Relaxed structures from a DFT study of Ce on Zr's site in Pb2ZrTiO6 (R3m)

They can include metastable forms and reference structures, such as a clean host or a free molecule. Learned potentials proposed many of the starting structures, and made any amorphous part.

A periodic cell (CeO36Pb12Ti6Zr5), relaxed in HSE06 with forces of up to 0.18 eV/Å left:
60
Lattice="5.7339 -6.621 -4.7477 -2.867 8.2762 -4.7477 5.7339 6.621 4.7477" pbc="T T T"
O 4.087 2.365 -7.494
Ti 2.901 1.64 -6.206
O 1.462 5.797 -5.352
O 5.668 -1.638 -5.342
O 2.697 3.276 -5.259
O 4.35 5.794 -5.256
O 7.217 5.9 -5.304
O 4.169 0.806 -5.19
Pb 3.011 -1.619 -4.8
Pb 0.107 3.308 -4.814
Pb 5.837 3.253 -4.762
Pb 8.348 8.198 -4.766
Zr 5.802 -0.021 -3.88
Zr 2.906 4.971 -3.908
Zr 8.625 4.96 -3.871
O 4.295 -0.956 -2.899
O 5.717 1.743 -2.899
O 6.993 4.14 -2.909
O 1.244 4.216 -2.929
O 2.744 6.696 -2.856
O 7.15 9.003 -2.891
O 1.548 9.055 -2.864
O 7.272 -0.889 -2.837
O 4.266 3.995 -2.836
O 8.457 6.672 -2.821
O 4.194 9.037 -2.821
Pb 5.452 -3.268 -2.478
Pb 8.796 1.631 -2.469
Pb 3.099 1.78 -2.516
Pb 0.195 6.52 -2.474
Pb 5.883 6.66 -2.457
Ti 2.801 -1.67 -1.508
Ti 8.538 -1.658 -1.493
Ti -0.01 3.319 -1.523
Ti 5.808 3.335 -1.487
Ti 2.904 8.284 -1.505
O 1.449 2.583 -0.678
O 2.989 -0.075 -0.603
O 8.667 0.019 -0.569
O 4.401 2.432 -0.611
O 7.192 2.529 -0.57
O 10.081 2.462 -0.55
O 1.389 7.443 -0.582
O 7.073 7.441 -0.58
O 2.734 9.929 -0.552
O 5.668 4.955 -0.546
O 4.205 7.425 -0.522
O 4.347 12.385 -0.511
Pb 5.579 -0.004 -0.051
Pb 3.053 5.099 -0.049
Zr 8.512 1.639 0.865
Ce 2.753 1.657 0.875
Zr 5.824 6.628 0.895
O 8.721 3.368 1.889
O 3.064 3.508 1.945
O 7.281 5.693 1.897
O 4.241 5.855 1.878
O 5.706 8.401 1.851
O 4.282 10.66 1.927
Pb 5.561 3.312 2.325

A periodic cell (CeO36Pb12Ti6Zr5, charge -1, net moment 1 μB), relaxed in HSE06 with forces of up to 0.14 eV/Å left:
60
Lattice="5.7339 -6.621 -4.7477 -2.867 8.2762 -4.7477 5.7339 6.621 4.7477" pbc="T T T"
O 3.902 2.532 -7.545
Ti 2.885 1.656 -6.225
O 5.596 -1.638 -5.33
O 4.311 0.929 -5.284
O 2.668 3.302 -5.294
O 4.33 5.733 -5.32
O 1.467 5.879 -5.337
O 7.224 5.945 -5.296
Pb 0.018 3.33 -4.789
Pb 5.759 3.283 -4.711
Pb 2.951 8.224 -4.737
Pb 8.505 8.246 -4.724
Zr 5.718 -0.017 -3.878
Zr 2.885 4.955 -3.882
Zr 8.602 4.966 -3.867
O 4.131 -0.804 -2.897
O 5.889 1.758 -2.947
O 4.311 3.94 -2.918
O 7.005 4.19 -2.911
O 1.247 4.289 -2.906
O 3.075 6.653 -2.87
O 8.68 6.693 -2.858
O 7.066 8.888 -2.855
O 4.162 9.157 -2.86
O 7.154 -0.913 -2.838
O 1.575 8.741 -2.786
Pb 5.666 -3.29 -2.407
Pb 8.6 1.59 -2.447
Pb 2.91 1.703 -2.442
Pb 0.072 6.504 -2.423
Pb 5.731 6.696 -2.434
Ti 2.872 -1.66 -1.53
Ti 8.6 -1.676 -1.5
Ti -0.034 3.307 -1.518
Ti 5.765 3.333 -1.504
Ti 2.846 8.302 -1.484
O 2.689 -0.08 -0.691
O 4.435 2.356 -0.714
O 1.45 2.654 -0.712
O 8.464 0.051 -0.574
O 10.101 2.395 -0.56
O 7.214 2.604 -0.573
O 5.604 4.937 -0.555
O 7.199 7.32 -0.554
O 4.37 7.495 -0.581
O 4.332 12.284 -0.603
O 1.52 7.282 -0.542
O 2.75 9.888 -0.527
Pb 8.573 4.988 -0.057
Pb 2.892 5.099 -0.017
Ce 2.87 1.66 0.926
Zr 8.579 1.651 0.854
Zr 5.737 6.665 0.852
O 8.717 3.397 1.848
O 7.128 5.548 1.834
O 5.84 8.422 1.831
O 3.031 3.645 1.932
O 4.142 5.986 1.896
O 4.317 10.646 1.869
Pb 5.833 3.433 2.305

A periodic cell (CeO36Pb12Ti6Zr5, charge -2, net moment 2 μB), relaxed in HSE06 with forces of up to 0.14 eV/Å left:
60
Lattice="5.7339 -6.621 -4.7477 -2.867 8.2762 -4.7477 5.7339 6.621 4.7477" pbc="T T T"
O 3.917 2.587 -7.555
Ti 2.896 1.668 -6.21
O 5.661 -1.657 -5.275
O 4.344 0.93 -5.292
O 4.209 5.742 -5.287
O 7.266 5.868 -5.307
O 2.676 3.245 -5.234
O 1.383 5.873 -5.228
Pb 0.039 3.365 -4.774
Pb 5.817 3.333 -4.735
Pb 3.101 8.133 -4.744
Pb 8.586 8.26 -4.723
Zr 5.694 0.001 -3.874
Zr 2.907 4.934 -3.881
Zr 8.631 4.98 -3.871
O 5.95 1.785 -2.959
O 4.129 -0.785 -2.852
O 4.351 3.942 -2.928
O 7.034 4.214 -2.901
O 1.269 4.252 -2.87
O 8.713 6.723 -2.892
O 7.146 -0.819 -2.796
O 3.076 6.64 -2.85
O 7.071 8.894 -2.802
O 4.164 9.172 -2.837
O 1.566 8.721 -2.688
Pb 6.006 -3.3 -2.487
Pb 8.477 1.571 -2.416
Pb 2.814 1.701 -2.444
Pb 0.168 6.492 -2.407
Pb 5.77 6.695 -2.434
Ti 2.944 -1.69 -1.518
Ti 8.657 -1.65 -1.523
Ti -0.057 3.297 -1.491
Ti 5.762 3.352 -1.517
Ti 2.875 8.303 -1.444
O 2.57 -0.09 -0.702
O 4.419 2.389 -0.744
O 1.434 2.6 -0.701
O 7.227 2.64 -0.572
O 5.625 4.953 -0.593
O 7.238 7.283 -0.564
O 4.424 7.5 -0.606
O 4.324 12.255 -0.612
O 8.393 0.114 -0.495
O 10.1 2.424 -0.51
O 1.558 7.241 -0.508
O 2.781 9.841 -0.438
Pb 2.835 5.024 -0.018
Pb 8.521 4.966 -0.041
Zr 5.71 6.671 0.835
Ce 2.977 1.582 0.889
Zr 8.62 1.662 0.904
O 7.095 5.556 1.807
O 4.161 5.877 1.825
O 5.837 8.404 1.845
O 8.601 3.429 1.873
O 2.671 3.543 1.874
O 4.351 10.679 1.907
Pb 5.906 3.476 2.301

A periodic cell (CeO36Pb12Ti6Zr5, charge +1, net moment 1 μB), relaxed in HSE06 with forces of up to 0.24 eV/Å left:
60
Lattice="5.7339 -6.621 -4.7477 -2.867 8.2762 -4.7477 5.7339 6.621 4.7477" pbc="T T T"
O 4.083 2.398 -7.507
Ti 2.894 1.639 -6.207
O 1.474 5.815 -5.352
O 5.673 -1.641 -5.347
O 2.686 3.281 -5.266
O 4.332 5.794 -5.279
O 7.199 5.895 -5.3
O 4.156 0.806 -5.195
Pb 3.002 -1.564 -4.808
Pb 0.109 3.285 -4.834
Pb 8.377 8.15 -4.761
Pb 5.807 3.281 -4.733
Zr 5.795 -0.031 -3.889
Zr 8.626 4.925 -3.872
Zr 2.9 4.978 -3.896
O 4.285 -0.922 -2.891
O 7.271 -0.881 -2.852
O 5.72 1.745 -2.898
O 4.282 4.005 -2.858
O 1.245 4.209 -2.916
O 6.983 4.167 -2.884
O 2.724 6.709 -2.864
O 7.095 9.008 -2.875
O 1.84 9.211 -2.942
O 8.447 6.684 -2.835
O 4.171 9.082 -2.787
Pb 5.51 -3.287 -2.458
Pb 8.769 1.554 -2.518
Pb 3.089 1.759 -2.529
Pb 0.135 6.38 -2.505
Pb 5.91 6.589 -2.462
Ti 2.798 -1.682 -1.519
Ti 8.553 -1.657 -1.495
Ti -0.001 3.284 -1.524
Ti 5.794 3.326 -1.481
Ti 2.856 8.237 -1.448
O 3.039 -0.076 -0.57
O 8.642 0.019 -0.582
O 4.349 2.48 -0.633
O 1.442 2.567 -0.635
O 7.083 7.431 -0.574
O 1.355 7.482 -0.609
O 7.15 2.511 -0.546
O 10.062 2.465 -0.544
O 5.655 4.959 -0.534
O 4.211 7.449 -0.515
O 2.728 9.914 -0.498
O 4.353 12.404 -0.493
Pb 5.591 -0.108 -0.177
Pb 3.044 5.005 -0.049
Zr 8.593 1.712 0.779
Ce 2.791 1.625 0.876
Zr 5.816 6.624 0.897
O 8.708 3.388 1.893
O 3.064 3.492 1.914
O 7.281 5.725 1.92
O 4.225 5.866 1.887
O 5.697 8.412 1.854
O 4.307 10.705 1.947
Pb 5.59 3.302 2.31

A periodic cell (CeO36Pb12Ti6Zr5, charge +3, net moment 1 μB), relaxed in HSE06 with forces of up to 0.13 eV/Å left:
60
Lattice="5.7339 -6.621 -4.7477 -2.867 8.2762 -4.7477 5.7339 6.621 4.7477" pbc="T T T"
O 4.139 2.359 -7.324
Pb 2.501 4.751 -7.225
Ti 2.863 1.574 -6.154
O 5.627 -1.606 -5.32
O 1.505 5.797 -5.329
O 7.235 5.944 -5.258
O 2.682 3.27 -5.157
O 4.346 5.859 -5.159
O 4.06 0.82 -5.023
Pb 5.924 3.139 -4.903
Pb 3.051 -1.759 -4.829
Pb 0.138 3.263 -4.795
Zr 5.829 -0.067 -3.897
Zr 8.664 4.982 -3.883
Zr 2.923 4.887 -3.806
O 7.004 4.144 -2.958
O 1.219 4.248 -2.877
O 2.616 6.81 -2.877
O 7.15 9.094 -2.877
O 4.307 -0.85 -2.79
O 7.329 -0.867 -2.818
Pb 3.195 1.523 -2.775
O 5.658 1.74 -2.848
O 8.42 6.667 -2.744
O 4.143 9.01 -2.735
O 4.235 4.007 -2.627
Pb 0.161 6.379 -2.537
Pb 5.926 6.657 -2.468
Pb 8.727 1.613 -2.421
Ti 5.937 3.447 -1.642
Ti 8.549 -1.755 -1.504
Ti 2.846 -1.648 -1.481
Ti -0.052 3.274 -1.514
Ti 3.001 8.189 -1.44
O 1.399 2.642 -0.567
O 7.243 2.566 -0.639
O 1.282 7.575 -0.641
O 2.633 9.925 -0.64
O 3.065 -0.095 -0.471
O 8.701 0.025 -0.547
O 10.049 2.503 -0.513
O 5.754 4.955 -0.549
O 6.996 7.524 -0.542
O 4.357 12.383 -0.506
Pb 5.699 -0.447 -0.383
O 4.431 2.498 -0.419
O 4.158 7.353 -0.413
Pb 11.063 -0.06 -0.073
Pb 3.062 5.014 -0.012
O 4.916 1.807 0.591
Ce 2.532 1.608 0.839
Zr 8.394 1.616 0.889
Zr 5.841 6.612 0.94
O 8.698 3.382 1.899
O 4.316 5.684 1.898
O 5.702 8.384 1.921
O 3 3.364 2.048
O 7.318 5.745 1.972
O 4.264 10.67 1.953
Pb 5.707 3.506 2.387

A periodic cell (CeO36Pb12Ti6Zr5, charge -2), relaxed in HSE06 with forces of up to 0.13 eV/Å left:
60
Lattice="5.7339 -6.621 -4.7477 -2.867 8.2762 -4.7477 5.7339 6.621 4.7477" pbc="T T T"
O 3.967 2.558 -7.551
Ti 2.877 1.648 -6.27
O 5.572 -1.65 -5.303
O 4.322 0.899 -5.303
O 2.674 3.302 -5.281
O 4.309 5.747 -5.302
O 1.475 5.866 -5.336
O 7.221 5.929 -5.313
Pb 2.892 -1.627 -4.81
Pb 0.045 3.324 -4.806
Pb 2.99 8.199 -4.761
Pb 5.758 3.304 -4.728
Zr 5.731 -0.014 -3.9
Zr 2.878 4.947 -3.9
Zr 8.613 4.972 -3.9
O 4.109 -0.758 -2.887
O 5.831 1.767 -2.944
O 4.294 3.961 -2.899
O 6.984 4.214 -2.923
O 1.226 4.262 -2.896
O 3.018 6.668 -2.866
O 8.645 6.711 -2.874
O 4.144 9.168 -2.859
O 7.126 -0.927 -2.82
O 1.515 8.798 -2.774
O 7.085 8.915 -2.828
Pb 5.776 -3.273 -2.411
Pb 8.672 1.645 -2.44
Pb 2.952 1.662 -2.444
Pb 0.088 6.556 -2.4
Pb 5.774 6.666 -2.434
Ti 2.887 -1.662 -1.558
Ti -0.008 3.314 -1.558
Ti 8.629 -1.653 -1.518
Ti 5.777 3.321 -1.52
Ti 2.878 8.3 -1.517
O 2.67 -0.054 -0.653
O 4.429 2.37 -0.676
O 1.447 2.624 -0.671
O 7.221 2.594 -0.581
O 4.356 7.484 -0.572
O 4.322 12.288 -0.574
O 8.434 0.032 -0.534
O 10.077 2.374 -0.55
O 5.59 4.945 -0.546
O 1.508 7.278 -0.545
O 7.193 7.323 -0.534
O 2.749 9.888 -0.506
Pb 2.899 5.082 -0.036
Zr 8.616 1.658 0.843
Zr 5.747 6.638 0.837
Ce 2.879 1.657 0.879
O 5.78 8.397 1.845
O 8.65 3.407 1.86
O 2.944 3.579 1.92
O 7.111 5.572 1.872
O 4.108 5.952 1.893
O 4.273 10.634 1.902
Pb 5.884 3.387 2.31
Pb 5.715 6.617 4.73

A periodic cell (CeO36Pb12Ti6Zr5, charge -2, net moment 2 μB), relaxed in HSE06 with forces of up to 0.11 eV/Å left:
60
Lattice="5.7339 -6.621 -4.7477 -2.867 8.2762 -4.7477 5.7339 6.621 4.7477" pbc="T T T"
O 3.886 2.561 -7.569
Ti 2.869 1.662 -6.233
O 1.474 5.897 -5.355
O 5.53 -1.543 -5.274
O 4.303 0.98 -5.285
O 2.658 3.307 -5.302
O 4.319 5.72 -5.341
O 7.211 5.928 -5.312
Pb 2.945 -1.664 -4.818
Pb 0.039 3.308 -4.792
Pb 5.77 3.291 -4.72
Pb 2.992 8.221 -4.742
Zr 5.719 0.004 -3.87
Zr 2.897 4.964 -3.903
Zr 8.602 4.99 -3.881
O 5.88 1.801 -2.956
O 4.108 -0.79 -2.887
O 4.305 3.953 -2.924
O 7.006 4.21 -2.908
O 1.251 4.327 -2.945
O 3.087 6.663 -2.883
O 8.681 6.707 -2.859
O 7.118 -0.906 -2.812
O 1.574 8.729 -2.758
O 7.049 8.874 -2.821
O 4.142 9.167 -2.845
Pb 5.774 -3.255 -2.43
Pb 8.701 1.641 -2.411
Pb 2.879 1.714 -2.419
Pb 0.08 6.513 -2.384
Pb 5.749 6.669 -2.443
Ti 0.007 3.318 -1.577
Ti 2.888 -1.66 -1.533
Ti 8.63 -1.656 -1.508
Ti 5.774 3.313 -1.514
Ti 2.87 8.304 -1.48
O 2.647 -0.09 -0.68
O 4.438 2.337 -0.726
O 1.517 2.626 -0.708
O 7.188 2.584 -0.563
O 5.575 4.921 -0.569
O 7.203 7.305 -0.564
O 4.364 7.472 -0.595
O 4.337 12.269 -0.595
O 8.408 0 -0.531
O 10.013 2.328 -0.511
O 1.527 7.288 -0.526
O 2.762 9.889 -0.51
Pb 11.417 0.042 0.006
Pb 2.852 5.076 -0.025
Zr 5.744 6.612 0.83
Ce 2.907 1.645 0.93
Zr 8.61 1.651 0.862
O 5.797 8.361 1.785
O 8.646 3.4 1.864
O 2.931 3.639 1.917
O 7.105 5.543 1.856
O 4.115 5.961 1.902
O 4.277 10.643 1.883
Pb 5.915 3.399 2.296

A periodic cell (CeO36Pb12Ti6Zr5, charge +4), relaxed in HSE06:
60
Lattice="5.7339 -6.621 -4.7477 -2.867 8.2762 -4.7477 5.7339 6.621 4.7477" pbc="T T T"
O 3.186 0.011 -7.514
O 3.922 2.593 -7.537
Ti 2.954 1.591 -6.205
O 4.41 5.574 -5.383
O 5.477 -1.675 -5.34
O 2.568 3.23 -5.28
O 7.25 6.075 -5.345
O 1.511 5.924 -5.228
O 4.335 1.053 -5.148
Pb 5.738 3.283 -4.827
Zr 5.792 -0.051 -3.917
Zr 2.899 4.815 -3.891
Zr 8.525 5.044 -3.883
O 6.472 1.806 -2.969
O 7.084 -1.145 -2.901
O 0.275 1.837 -2.895
O 4.292 3.647 -2.933
O 6.689 4.816 -2.885
O 3.625 6.525 -2.927
O 6.804 8.448 -2.936
O 1.492 8.665 -2.859
O 4.027 9.301 -2.893
O 3.033 -3.269 -2.805
O 4.192 -0.694 -2.811
O 1.203 4.345 -2.841
Pb 5.665 -3.234 -2.497
Pb 2.882 1.494 -2.529
Pb 0.053 6.529 -2.534
Pb 8.578 1.677 -2.254
Pb 5.707 6.663 -2.266
Ti 8.531 -1.71 -1.522
Ti 0.041 3.259 -1.47
Ti 5.674 3.367 -1.483
Ti 2.844 8.378 -1.486
Ti 2.885 -1.692 -1.435
O 8.253 0.089 -0.686
O 4.505 7.654 -0.682
O 10.122 2.207 -0.566
O 4.521 2.287 -0.62
O 7.328 2.742 -0.643
O 1.604 7.213 -0.628
O 7.202 7.187 -0.604
O 2.604 9.917 -0.564
O 2.701 -0.07 -0.542
O 1.429 2.676 -0.518
O 5.441 4.96 -0.516
O 4.392 12.252 -0.466
Pb 5.766 -0.104 -0.117
Pb 8.618 4.959 -0.072
Pb 2.855 5.083 -0.135
Pb 5.758 9.937 -0.122
Ce 2.884 1.65 0.932
Zr 8.508 1.632 0.898
Zr 5.747 6.708 0.925
O 3.889 6.474 1.82
O 3.234 3.6 1.862
O 3.793 10.174 1.925
O 7.086 5.62 1.958
Pb 5.841 3.392 2.272
Pb 5.668 6.585 4.667

A periodic cell (CeO36Pb12Ti6Zr5, charge +2), relaxed in HSE06 with forces of up to 0.14 eV/Å left:
60
Lattice="5.7339 -6.621 -4.7477 -2.867 8.2762 -4.7477 5.7339 6.621 4.7477" pbc="T T T"
O 3.143 0.109 -7.619
O 3.802 2.644 -7.597
Ti 2.913 1.602 -6.222
O 4.377 5.622 -5.377
O 5.579 -1.655 -5.273
O 4.326 0.998 -5.251
O 2.578 3.241 -5.289
O 7.237 5.975 -5.346
O 1.491 5.967 -5.232
Pb 5.751 3.388 -4.8
Pb 2.949 8.175 -4.808
Zr 5.751 0.029 -3.876
Zr 2.908 4.869 -3.927
Zr 8.628 5.036 -3.873
O 7.146 -0.979 -2.872
O 0.161 1.779 -2.872
O 6.069 1.855 -2.929
O 4.24 3.764 -2.926
O 1.287 4.339 -2.85
O 6.767 4.725 -2.918
O 3.624 6.605 -2.921
O 6.765 8.434 -2.912
O 4.038 9.337 -2.852
O 3.065 -3.284 -2.823
O 4.179 -0.738 -2.835
O 1.526 8.64 -2.835
Pb 5.728 -3.213 -2.525
Pb 8.595 1.571 -2.48
Pb 2.802 1.66 -2.486
Pb 0.023 6.438 -2.471
Pb 5.721 6.609 -2.249
Ti 2.905 -1.679 -1.487
Ti 8.594 -1.671 -1.509
Ti -0.054 3.292 -1.456
Ti 5.691 3.273 -1.512
Ti 2.86 8.359 -1.448
O 2.653 -0.069 -0.596
O 8.378 0.026 -0.631
O 4.452 2.333 -0.601
O 1.477 2.649 -0.613
O 7.236 2.689 -0.588
O 5.461 5.008 -0.635
O 1.608 7.25 -0.565
O 7.226 7.163 -0.619
O 4.485 7.628 -0.614
O 4.355 12.268 -0.573
O 10.152 2.34 -0.468
O 2.662 9.877 -0.446
Pb 11.34 -0.046 -0.078
Pb 2.826 4.992 -0.096
Pb 5.731 9.947 -0.06
Pb 8.619 4.958 -0.045
Ce 2.843 1.581 0.929
Zr 8.498 1.64 0.863
Zr 5.725 6.632 0.92
O 3.004 3.451 1.893
O 7.151 5.55 1.853
O 4.128 5.91 1.868
O 4.249 10.628 1.948
Pb 5.806 3.43 2.272

A periodic cell (CeO36Pb12Ti6Zr5, charge +4), relaxed in DD-RSH-CAM with forces of up to 0.17 eV/Å left:
60
Lattice="5.7339 -6.621 -4.7477 -2.867 8.2762 -4.7477 5.7339 6.621 4.7477" pbc="T T T"
O 4.089 2.344 -7.425
Pb 2.722 4.843 -7.139
Ti 2.898 1.622 -6.14
O 1.29 5.607 -5.365
O 5.807 -1.614 -5.337
O 7.114 5.763 -5.298
O 4.205 5.944 -5.191
O 4.099 0.744 -5.108
O 2.81 3.263 -5.144
Pb 5.889 3.089 -4.859
Pb 2.927 -1.679 -4.82
Pb 0.162 3.378 -4.822
Pb 8.271 8.226 -4.768
Zr 5.778 -0.094 -3.866
Zr 2.916 4.928 -3.776
Zr 8.624 4.989 -3.849
O 7.079 3.939 -2.998
O 1.73 -0.674 -2.854
O 7.427 -0.717 -2.853
O 5.552 1.688 -2.887
O 1.283 4.142 -2.896
O 4.175 8.8 -2.908
O 4.333 -1.149 -2.83
O 8.362 6.666 -2.792
O 2.565 6.781 -2.842
O 7.121 9.165 -2.835
Pb 3.06 1.706 -2.707
O 4.268 4.042 -2.627
Pb 0.131 6.344 -2.462
Pb 8.583 1.575 -2.442
Pb 5.923 6.667 -2.426
Ti 5.913 3.42 -1.595
Ti 2.913 -1.562 -1.498
Ti -0.085 3.236 -1.501
Ti 3.016 8.124 -1.464
Ti 8.508 -1.787 -1.442
O 2.76 10.024 -0.935
O 7.163 2.359 -0.724
O 8.74 -0.01 -0.598
O 1.419 2.557 -0.584
O 6.047 4.974 -0.649
O 1.348 7.648 -0.584
O 4.151 12.537 -0.586
O 3.126 -0.077 -0.503
O 7.045 7.559 -0.532
O 10.023 2.585 -0.441
O 4.189 7.327 -0.424
Pb 5.847 -0.139 -0.18
O 4.446 2.716 -0.246
Pb 2.925 4.901 0.004
Ce 2.618 1.629 0.855
Zr 8.434 1.617 0.872
Zr 5.883 6.653 0.921
O 4.927 2.144 0.95
O 4.677 5.197 1.825
O 7.929 3.344 1.855
O 4.345 10.762 1.918
O 2.601 3.451 2.013
O 5.641 8.329 1.995
Pb 5.83 3.511 2.497

A periodic cell (CeO36Pb12Ti6Zr5, charge +2), relaxed in DD-RSH-CAM with forces of up to 0.21 eV/Å left:
60
Lattice="5.7339 -6.621 -4.7477 -2.867 8.2762 -4.7477 5.7339 6.621 4.7477" pbc="T T T"
O 4.142 2.348 -7.34
Pb 2.501 4.834 -7.201
Ti 2.892 1.608 -6.152
O 5.632 -1.607 -5.348
O 1.476 5.773 -5.338
O 2.694 3.271 -5.16
O 4.338 5.834 -5.176
O 7.199 5.933 -5.249
O 4.086 0.816 -5.058
Pb 5.932 3.129 -4.855
Pb 3.055 -1.702 -4.779
Pb 0.155 3.285 -4.777
Pb 8.205 8.156 -4.794
Zr 5.84 -0.079 -3.899
Zr 8.645 4.961 -3.897
Zr 2.935 4.933 -3.823
O 5.653 1.723 -2.872
O 7.001 4.106 -2.911
O 1.231 4.262 -2.899
O 2.621 6.828 -2.885
O 7.144 9.073 -2.877
O 4.325 -0.921 -2.845
O 7.324 -0.855 -2.816
O 8.405 6.663 -2.777
Pb 3.229 1.627 -2.706
O 4.225 3.984 -2.656
O 4.131 9.029 -2.741
Pb 0.163 6.376 -2.519
Pb 8.745 1.573 -2.396
Pb 5.959 6.621 -2.429
Ti 5.911 3.412 -1.568
Ti 2.803 -1.669 -1.475
Ti 8.529 -1.745 -1.48
Ti -0.067 3.284 -1.53
Ti 3.015 8.182 -1.439
O 7.187 2.522 -0.6
O 1.383 2.642 -0.607
O 5.762 4.967 -0.551
O 1.31 7.565 -0.638
O 2.623 9.92 -0.649
O 3.053 -0.105 -0.521
O 8.701 0.026 -0.54
O 10.032 2.509 -0.55
O 7.034 7.499 -0.547
O 4.351 12.395 -0.48
O 4.365 2.522 -0.445
O 4.189 7.38 -0.431
Pb 5.634 -0.298 -0.34
Pb 3.092 4.992 0.021
O 4.768 1.736 0.669
Ce 2.523 1.634 0.802
Zr 8.407 1.612 0.908
Zr 5.861 6.626 0.952
O 8.705 3.37 1.907
O 4.305 5.75 1.895
O 5.708 8.404 1.899
O 4.286 10.687 1.918
O 2.989 3.433 2.02
O 7.331 5.736 1.953
Pb 5.635 3.415 2.32

A periodic cell (CeO36Pb12Ti6Zr5), relaxed in DD-RSH-CAM with forces of up to 0.13 eV/Å left:
60
Lattice="5.7339 -6.621 -4.7477 -2.867 8.2762 -4.7477 5.7339 6.621 4.7477" pbc="T T T"
O 4.089 2.364 -7.5
Ti 2.917 1.642 -6.21
O 1.436 5.769 -5.356
O 5.685 -1.643 -5.346
O 2.726 3.27 -5.269
O 4.33 5.827 -5.269
O 7.203 5.883 -5.313
O 4.181 0.802 -5.21
Pb 3.001 -1.627 -4.774
Pb 0.095 3.317 -4.775
Pb 5.811 3.265 -4.716
Pb 8.345 8.181 -4.745
Zr 5.8 -0.023 -3.875
Zr 2.9 4.969 -3.915
Zr 8.623 4.955 -3.859
O 4.297 -0.97 -2.911
O 5.698 1.74 -2.906
O 4.309 4.006 -2.884
O 7.025 4.096 -2.901
O 1.283 4.181 -2.911
O 2.737 6.699 -2.877
O 7.149 9.027 -2.905
O 1.563 9.057 -2.862
O 7.293 -0.863 -2.842
O 8.451 6.685 -2.84
O 4.194 9.01 -2.838
Pb 5.418 -3.285 -2.467
Pb 3.098 1.795 -2.492
Pb 8.778 1.62 -2.431
Pb 0.202 6.491 -2.444
Pb 5.865 6.675 -2.413
Ti 2.792 -1.653 -1.499
Ti 8.527 -1.665 -1.499
Ti -0.003 3.307 -1.52
Ti 5.802 3.337 -1.481
Ti 2.898 8.291 -1.502
O 1.416 2.543 -0.657
O 2.988 -0.074 -0.598
O 8.686 0.025 -0.581
O 4.36 2.476 -0.631
O 7.159 2.496 -0.575
O 10.051 2.49 -0.578
O 5.688 4.958 -0.564
O 1.408 7.429 -0.584
O 4.222 7.416 -0.552
O 7.088 7.446 -0.589
O 2.771 9.926 -0.564
O 4.318 12.403 -0.544
Pb 5.603 -0.017 -0.016
Pb 3.047 5.123 -0.021
Zr 8.497 1.644 0.865
Ce 2.749 1.659 0.891
Zr 5.837 6.642 0.893
O 4.258 5.837 1.849
O 5.695 8.407 1.845
O 8.713 3.376 1.873
O 7.299 5.705 1.887
O 4.34 10.697 1.893
O 3.031 3.511 1.953
Pb 5.566 3.333 2.36

A periodic cell (CeO36Pb12Ti6Zr5, charge -2, net moment 2 μB), relaxed in DD-RSH-CAM with forces of up to 0.15 eV/Å left:
60
Lattice="5.7339 -6.621 -4.7477 -2.867 8.2762 -4.7477 5.7339 6.621 4.7477" pbc="T T T"
Pb 2.85 1.653 -9.42
O 3.953 2.532 -7.557
Ti 2.905 1.661 -6.213
O 5.73 -1.651 -5.304
O 4.317 0.878 -5.304
O 2.765 3.256 -5.263
O 4.152 5.819 -5.295
O 7.239 5.814 -5.299
O 1.342 5.818 -5.231
Pb 5.822 3.313 -4.711
Pb 0.026 3.386 -4.742
Pb 3.12 8.103 -4.708
Zr 5.673 -0.006 -3.879
Zr 2.913 4.918 -3.886
Zr 8.628 4.982 -3.873
O 5.874 1.772 -2.954
O 4.433 4.027 -2.959
O 4.158 -0.882 -2.877
O 7.089 4.122 -2.907
O 1.312 4.181 -2.872
O 8.648 6.718 -2.882
O 7.188 -0.762 -2.839
O 2.987 6.617 -2.847
O 7.119 8.944 -2.836
O 4.233 9.051 -2.831
O 1.64 8.789 -2.696
Pb 5.993 -3.329 -2.464
Pb 8.425 1.564 -2.388
Pb 2.782 1.691 -2.383
Pb 0.211 6.473 -2.387
Pb 5.763 6.71 -2.409
Ti 2.946 -1.692 -1.521
Ti 8.65 -1.659 -1.519
Ti -0.073 3.29 -1.498
Ti 5.748 3.363 -1.524
Ti 2.882 8.309 -1.44
O 4.345 2.503 -0.765
O 2.689 -0.073 -0.73
O 1.366 2.527 -0.693
O 7.174 2.578 -0.583
O 5.728 4.963 -0.612
O 4.38 7.426 -0.606
O 7.209 7.361 -0.576
O 4.297 12.336 -0.613
O 8.436 0.121 -0.513
O 10.05 2.497 -0.521
O 1.532 7.298 -0.514
O 2.877 9.847 -0.453
Pb 8.489 4.96 -0.03
Pb 2.805 5.051 0.025
Zr 5.702 6.685 0.839
Ce 3.003 1.594 0.913
Zr 8.611 1.659 0.9
O 7.121 5.608 1.8
O 4.213 5.789 1.815
O 5.761 8.414 1.845
O 8.509 3.426 1.872
O 2.59 3.539 1.883
O 4.416 10.754 1.88
Pb 5.907 3.534 2.317
